Simulation summary

ordered InAs0.4Sb0.6 [R3m, rhombohedral], -0.75% biaxial strain parallel to (11-20) by r2SCAN -> lowest ω_opt(Γ) (< 0 if imaginary) 26.51 cm-1
ordered SnPbSTe0.5Se0.5 [Pm, monoclinic], +2.4% strain applied along the [100] axis by LDA -> strain energy 1.235 meV per atom, uniaxial stress (tension positive) 0.618 GPa
ordered Mo0.5W0.5O2 [P-42_1m, tetragonal] by r2SCAN (remark: doubtful) -> electrical resistivity at 300 K 82.5 μΩ-cm
Ti4PtZn [P4/mmm, tetragonal] by PET-OMat-S (machine-learned potential) -> bulk modulus B_0 126 GPa
TiVSi [P4/nmm, tetragonal] by HSEsol (remark: doubtful: the cell is unstable against strain in DFT) -> elastic tensor component C11 213.2 GPa, elastic tensor component C12 227.4 GPa, elastic tensor component C13 94.86 GPa, elastic tensor component C33 410.5 GPa, elastic tensor component C44 116.4 GPa
NaGaS2 [P-3m1, trigonal] by r2SCAN -> formation energy from the elements -1.01 eV per atom
K2HgSiSe4 [I-42m] by vdW-DF2 -> bulk modulus B_0 22 GPa
ordered Rb0.5K0.5AgSe [P-3m1, trigonal] by PET-OMat-S+D3(BJ) (machine-learned potential) -> V/N 27.9 A^3/atom
Sr2CrO2Cl2 [I4/mmm, tetragonal] by r²SCAN+rVV10 (remark: not the ground state) -> total magnetic moment per atom 0.57 μB per atom
Ag2HgGeSSe3 [Cm, monoclinic], -0.5% biaxial strain parallel to (001) by r2SCAN -> V/N 25.5 A^3/atom
IrPdO2 [R-3m, rhombohedral] by vdW-DF-cx -> V/N 12.5 A^3/atom
Rb4H3I [Pm-3m, cubic] by r2SCAN -> formation energy from the elements -0.53 eV per atom
ordered Cs0.2K0.4Rb0.4F [C2/m, monoclinic], -3% [001] uniaxial strain, lateral dimensions fixed by r2SCAN (remark: without LO-TO splitting) -> highest phonon wavenumber at q = 0 (without LO–TO splitting) 255 cm-1
LaCuO [P4/nmm, tetragonal] by PBEsol -> formation energy from the elements -1.75 eV per atom
La2SeF2Cl2 [R-3m], -1.2% uniaxial strain along [1-100] by r²SCAN+D3(BJ) -> length of lattice vector c 31.27 angstrom, density ρ 4.905 g/cm³, avg. NN distance r_NN 2.664 angstrom, min. La–1NN distance 2.397 angstrom, maximum first-shell La–neighbour separation r_max 2.421 angstrom, average transverse strain 0.445 %
moganite (SiO2) by non-SCC DFTB (tight binding) -> V/N 12.5 A^3/atom; vs experimental value: volume 12.67 Å³/atom (298 K, diffraction)
Y6Zn3AlGa2 [Immm, orthorhombic], +3.6% strain applied along the [001] axis by r2SCAN (remark: without LO-TO splitting) -> highest phonon wavenumber at q = 0 (without LO–TO splitting) 263 cm-1
BaVO2 [R-3m, rhombohedral] by PBEsol (remark: not the ground state; without LO-TO splitting) -> highest phonon wavenumber at q = 0 (without LO–TO splitting) 424 cm-1
MnPd2Pb [Fm-3m, cubic], -1.2% biaxial strain parallel to (001) by PBEsol+DMFT -> largest long-lived d-shell local moment in the paramagnetic state 4.024 μB, maximum equal-time d-shell moment 4.095 μB
YScSeS [Pm, monoclinic] by MACE-MPA-0 (machine-learned potential) -> bulk modulus B_0 82 GPa
WV5N3 [P3m1, trigonal] by HSE06 -> V/N 10.5 A^3/atom
ordered Ta2Mo0.5W2.5 [P4/mmm, tetragonal] by PET-OMAD-S (machine-learned potential) -> V/N 16.3 A^3/atom
RhPt2 [Immm, orthorhombic] by PET-OMat-S (machine-learned potential) -> lowest ω_opt(Γ) (< 0 if imaginary) 96.21 cm-1
BaZnSi [P6_3/mmc, hexagonal] by r²SCAN+D4 -> formation energy from the elements -0.45 eV per atom
GaAl2As3 [I-4m2, tetragonal], (110) biaxial strain, ε_∥ = +2.4%, ε_⊥ = 0 by r2SCAN -> avg. NN distance r_NN 2.495 angstrom, min. Ga–1NN distance 2.499 angstrom, maximum first-shell Ga–neighbour separation r_max 2.499 angstrom
MnSn2 [I4/mcm] by N12 -> DOS near E_F (about ±0.4 eV) 0.666 states/eV per atom, DOS spin polarization near E_F -26.43 %, largest atomic spin magnetic moment 1.994 μB; vs experimental value: ordered moment 2.33 μB (tetragonal, for Mn, 4.2 K)
TaMoRu2Au2 [Amm2, orthorhombic] by HISS -> V/N 15.7 A^3/atom
PtPd2 [P-3m1], +3% biaxial strain in the (0001) plane by HSE06 -> lowest ω_opt(Γ) (< 0 if imaginary) 90.05 cm-1
Ba2Au3Ga [Pmm2, orthorhombic] by PBEsol -> Θ_D (elastic) 152.8 K
AlB2-type CaSi2, at 2.5 GPa by PBEsol -> DOS near E_F (about ±0.2 eV) 0.490 states/eV per atom, avg. Fermi velocity v_F 6.535 10⁵ m/s
Ca2GaSi [Amm2, orthorhombic] by r2SCAN -> V/N 25.0 A^3/atom
CuO [P4_2/mmc, tetragonal], at the lattice parameters of AgO by vdW-DF (remark: without LO-TO splitting) -> highest phonon wavenumber at q = 0 (without LO–TO splitting) 302 cm-1; vs experimental value: unstrained CuO (monoclinic tenorite, C2/c): highest zone-centre phonon 633.5 cm⁻¹ (powder, in situ Raman)